Simulation summary

When a sheet of TiSn2S3Se3 (uniaxial strain ε_xx = +1%, x ∥ shortest lattice vector) is calculated with DFT-PBEsol, the energy relative to the unstrained cell is 0.588 meV/atom and the uniaxial stress, positive in tension is 0.533 N/m. We ran DFT (LDA) on NbPt3S6Se2 (P2/m, No. 10) (external pressure of 6 GPa) (remark: doubtful) and found that its density of states within about 0.4 eV of the Fermi level is 0.375 states/eV per atom. When rock-salt scandium phosphide (Fm-3m, No. 225) is calculated with SevenNet-0 (machine-learned potential), the volume is 18.8 Å³ per atom. Measurements on it find a volume of 18.74 Å³/atom (diffraction). When magnesium oxide (Fm-3m, No. 225) is calculated with DFT-PBE, the hole mass (harmonic mean over directions) is 0.860 m_e.